ordered Ga0.25Sc0.25Al0.5N [R-3m, #166] was studied in PET-MAD-S 1.6 (machine-learned potential), where its Voigt–Reuss–Hill shear modulus equals 172.5 GPa, its polycrystalline Young's modulus (Hill) equals 417.4 GPa, its second-order elastic constant C11 equals 513.1 GPa, its second-order elastic constant C12 equals 131.9 GPa, its second-order elastic constant C13 equals 76.07 GPa and its second-order elastic constant C33 equals 564.5 GPa. AlBN2 [R3m, #160] (under biaxial strain of +3% in the (0001) plane) was studied in GGA-PBEsol (remark: doubtful), where its hole effective mass (harmonic mean over directions) equals 0.742 m₀. Au2S [Pn-3m, #224] (+2% biaxial strain parallel to (001), zero out-of-plane strain) was studied in GW (G₀W₀@PBE), where its calculated smallest direct gap equals 2.692 eV. Measurements on BaGaSiH (P3m1) find a = 4.301, c = 5.27 Å (diffraction). Within GGA-PBEsol, BaGaSiH [P3m1] is found to have a lattice parameter a of 4.249 angstrom, a cell parameter along the c axis of 5.088 angstrom, a crystallographic density D_x of 4.929 g cm⁻³ and a mean nearest-neighbor separation of 2.124 angstrom.